First-principles data

When tetragonal CsN3 (I4/mcm) is calculated with AFQMC on cohesion (with the RPA's size correction), the cohesive energy from auxiliary-field quantum Monte Carlo is 3.93 eV per atom and the ratio of the correlation contribution to the total cohesive energy is 62 %.
We ran HSE06 hybrid DFT on Rb6NiPd2Cr6Te12 (Fmmm) and found that its theoretical energy band gap is 1.27 eV.
When Ta4SnAs5 (C2/m) is calculated with r²SCAN+rVV10, the magnetization M is 0.00 μ_B/atom.
We ran r2SCAN meta-GGA on palladium (Pd) (Cmcm) (treated as non-magnetic) and found that its formation enthalpy is 0.04 eV per atom.
When the indium iridium oxide InIrO (P-3) is calculated with r2SCAN meta-GGA, the crystallographic density Dx is 12.03 g cm⁻³, the energy above the convex hull of competing phases is 102 meV atom⁻¹, the atomization energy per atom is 5.09 eV per atom and the density of states at the Fermi level is 0.38 per eV per atom.
We ran r2SCAN meta-GGA on LaIr2O6 (P-31m) and found that its crystallographic density Dx is 8.38 g cm⁻³, its energy above the convex hull of competing phases is 56 meV atom⁻¹ and its atomization energy per atom is 5.57 eV per atom.
We ran r²SCAN+rVV10 on Se2Br (Pnma) and found that its volume is 26.9 Å3/atom.
When the zirconium tungsten nitride Zr3WN6 (Ia-3) is calculated with r²SCANh, the magnetization M is 0.00 μ_B/atom.
When SiB2O5 (P21) is calculated with HSE06 hybrid DFT, the theoretical minimum vertical gap between the valence and conduction bands is 8.33 eV.
When Cd2AlAsS2 (R3m) is calculated with r²SCAN+rVV10, the bulk elastic modulus is 63 GPa.
We ran r²SCAN+rVV10 on the magnesium scandium tantalum sulfide MgSc2TaS6 (P-1) and found that its formation enthalpy is -1.77 eV per atom.
When the manganese scandium oxide MnScO3 (R3m) is calculated with HSE06 hybrid DFT, the theoretical minimum vertical gap between the valence and conduction bands is 2.84 eV.
We ran r²SCAN+rVV10 on a (21-30)-oriented surface of gallium tin antimonide GaSnSb (P63mc) and found that its specific surface energy is 0.70 J/m2.
We ran DFT (PBEsol) on the manganese iron gallium nitride Mn2FeGa7N10 (P-4m2) and found that its crystallographic density Dx is 6.11 g cm⁻³, its energy above the convex hull of competing phases is 58 meV atom⁻¹ and its density of states at the Fermi level is 0.19 per eV per atom.
We ran DFT (PBEsol) on cadmium polonide (CdPo) (P63mc) and found that its bulk elastic modulus is 36 GPa.
When the ruthenium beryllium oxide Ru35BeO2 (P3m1) is calculated with r2SCAN meta-GGA, the volume is 13.0 Å3/atom.
When the (11-20) surface of BiFeO3 (P63cm) is calculated with r²SCAN+rVV10, the specific surface energy is 0.60 J/m2.
When TiMn2Rh (P4mm) is calculated with r2SCAN meta-GGA, the crystallographic density Dx is 7.35 g cm⁻³, the energy above the convex hull of competing phases is 41 meV atom⁻¹, the atomization energy per atom is 4.56 eV per atom and the density of states at the Fermi level is 0.67 per eV per atom.
We ran r2SCAN meta-GGA on Cu2Ru2O5 (P1) and found that its magnetization M is 0.05 μ_B/atom.
We ran r2SCAN meta-GGA on the (110) GeNb4Te8 surface (Imm2) and found that its work function Φ is 4.80 eV.
We ran r2SCAN meta-GGA on boron phosphate (BPO4) (C2221) and found that its volume is 10.2 Å3/atom. In experiments on BPO4 (P3121), the volume is 9.48 Å³/atom (diffraction).
We ran r²SCAN+DMFT at 600 K with a fixed double counting, paramagnetic on Ti6C2N (P42/mnm) and found that its Eg (DMFT, paramagnetic) is 0.0 eV, its m*/m_band (DMFT) is 1.15, its γ per formula unit (DMFT) is 15.7 mJ/(mol K²), its largest equal-time local moment along one axis in DMFT is 1.56 μ_B and its largest long-lived local moment of the paramagnet along a single axis from dynamical mean-field theory is 0.10 μ_B.
We ran r2SCAN meta-GGA on CdGa2O2 (P-3m1) and found that its formation enthalpy is -1.13 eV per atom.
We ran r²SCAN+U on MgNiBO4 (Pnma) (remark: the magnetic order is undecided) and found that its maximum magnetic moment on an individual atom is 0.99 μ_B, its μ0M is 0.19 T and its energy advantage of parallel spin alignment over the best alternative arrangement is 1 meV per magnetic atom.
When the lanthanum nickel selenide La2Ni2Se5 (Pbam) is calculated with r²SCAN+rVV10, the maximum magnetic moment on an individual atom is 1.01 μ_B, the μ0M is 0.00 T, the absolute DOS spin polarization at EF is 0.00 % and the energy advantage of parallel spin alignment over the best alternative arrangement is -40 meV per magnetic atom.
We ran r2SCAN meta-GGA on Mn2FeAl8 intermetallic (Cmcm) and found that its volume is 14.3 Å3/atom.
When the magnesium antimonide MgSb5 (C2/m) is calculated with r²SCAN+rVV10, the crystallographic density Dx is 5.90 g cm⁻³, the atomization energy per atom is 2.64 eV per atom and the density of states at the Fermi level is 0.192 per eV per atom.
We ran r²SCAN+U on Sr3MnAsF5 (P4/nmm) and found that its crystallographic density Dx is 4.58 g cm⁻³ and its energy above the convex hull of competing phases is -85 meV atom⁻¹.
We ran r²SCAN+U on BaBiMnFeO5 (P4/nmm) and found that its maximum magnetic moment on an individual atom is 3.92 μ_B, its μ0M is 0.00 T and its energy advantage of parallel spin alignment over the best alternative arrangement is -223 meV per magnetic atom.
We ran r²SCAN+rVV10 on the lanthanum bismuth tin sulfide LaBiSnS5 (Pnnm) and found that its volume is 22.5 Å3/atom.
We ran r²SCAN+rVV10 on PtHfTeSe6 (P1) and found that its magnetization M is 0.00 μ_B/atom.
When TlGeSe3 (P21/c) is calculated with r2SCAN meta-GGA, the magnetization M is 0.00 μ_B/atom.